Calculated properties

We ran DFT-PBEsol on ZnCN2 (C2/m) (remark: doubtful: it relaxed to a cell whose proportions differ from the given one's by over 8%) and found that its average volume per atom is 10.5 A^3/atom. In the lab, ZnCN2 (I-42d) shows a volume of 13.16 Å³/atom (293 K, diffraction). We ran DFT-HSE06 on Al1 As2 In3 Sb2 (Pmm2) and found that its ΔE_f is -0.30 eV/atom. We ran DFT-r2SCAN on C2 In1 S1 Sc4 (P-6m2) and found that its electron-phonon resistivity at 300 K is 37.2 μΩ·cm. We ran DFT-r2SCAN on Cl4 Cs2 F2 Ge1 (I4/mmm) (at 4 GPa) and found that its change in cell volume is -17.35 %. When GeO2 (P1) is calculated with DFT-PBEsol, the average volume per atom is 19.5 A^3/atom. Measurements on GeO2 (P42/mnm) find a volume of 9.23 Å³/atom (diffraction). We ran DFT-PBEsol on TaNbMo2 intermetallic (Pm) and found that its theoretical E_gap is 0.00 eV. When the tantalum rhodium boride TaRh2B4 (Immm) (-0.75% [001] uniaxial strain) is calculated with r2SCAN+D3(BJ)+SOC, the average volume per atom is 9.3 A^3/atom. When the potassium rubidium gallium telluride KRbGa2Te4 (I422) is calculated with DFT-PBEsol, the hole effective mass (harmonic mean over directions) is 0.595 m0, the shear modulus (VRH average) is 11.87 GPa, the Hill-averaged Young's modulus is 29.74 GPa, the ω_max(Γ) of the simulation cell is 222.3 cm-1, the mixing energy relative to RbGaTe2 and KGaTe2 in the I4/mcm structure is 2.222 meV atom⁻¹ and the polycrystalline Poisson's ratio ν (Hill average) is 0.252. When NbCo2Ga intermetallic (I4/mmm) is calculated with DFT-HSE06, the theoretical E_gap is 0.00 eV. When C1 F1 K1 O3 Sr1 (P-6m2) is calculated with DFT-PBEsol, the theoretical E_gap is 4.19 eV. In the lab, it shows an optical gap of 6.36 eV (single crystal, UV transmission cut-off wavelength). We ran DFT-PBEsol on the yttrium gold nickel germanide YAuNiGe2 (I-4m2) (same cell size and shape as YCuNiGe2) and found that its phonon-limited in-plane resistivity ρ_ab at 300 K is 21.33 μΩ·cm, its c-axis electron-phonon resistivity at 300 K is 10.06 μΩ·cm, its EPC constant λ is 0.369 and its electron mean free path at 300 K is 8.655 nm. We ran DFT-PBEsol on the magnesium mercury oxide Mg2HgO3 (Cmcm) and found that its average volume per atom is 11.4 A^3/atom. When the strontium hafnium selenide Sr2HfSe4 (I4/mmm) is calculated with DFT-PBEsol, the shear modulus (VRH average) is 21.42 GPa, the Hill-averaged Young's modulus is 56.83 GPa, the single-crystal elastic constant C11 is 114.1 GPa, the single-crystal elastic constant C12 is 21.27 GPa, the single-crystal elastic constant C13 is 29.75 GPa and the single-crystal elastic constant C33 is 102.2 GPa. We ran DFT-PBEsol on Al3 B1 P3 Sb1 (P3m1) (at 2 GPa) and found that its density of states within about 0.2 eV of the Fermi energy is 0.153 states/eV per atom. We ran DFT-PBEsol on Be1 Se1 Te4 Zn4 (R3m) (remark: doubtful) and found that its static k value is 10.8. We ran SCAN on TaNb3B2C2 (Cm) and found that its density of states within about 0.4 eV of the Fermi energy is 0.346 states/eV per atom.